Within DFT (PBE), AlB2-type B₂Sc in P6/mmm, #191 (P = 3 GPa) is found to have an average volume per atom of 9.9 Å3/atom. When B2Sc (P6/mmm) at ambient pressure is measured, the volume is 10.08 Å³/atom (diffraction).

AsCu₂Ru₂Sb in P4mm, #99 was studied in PET-OMat-S (machine-learned potential), where its average volume per atom equals 16.4 Å3/atom.

4H-Ge in P63/mmc was studied in PET-OMAD-S (machine-learned potential), where its lowest zone-centre optic mode frequency (negative when imaginary) equals 47.99 cm⁻¹.

C₂TaW in R3̄m, #166 (uniaxial strain ε = +1.2% along [11̄00]) was studied in DFT (PBE) (remark: doubtful: the k-mesh, or the interpolation on it, may be too coarse), where its mean density of states in a window of roughly ±0.2 eV centred on EF equals 0.386 states/eV per atom.

Within PBE+D3(BJ), AlBNSb in Pmm2 is found to have an average volume per atom of 15.6 Å3/atom.

B₆N₅P in Cm, #8 ((001)-plane biaxial strain: -2.4%) was studied in GFN1-xTB (tight binding), where its calculated minimum vertical band gap equals 3.369 eV.

Within DFT (PBE), Co₂TaTi in P4/mmm, #123 is found to have a Debye temperature from elastic wave velocities of 364.5 K.

Within GLLB-SC, GaAl2As3 in P3m1 is found to have a calculated minimum vertical band gap of 1.679 eV.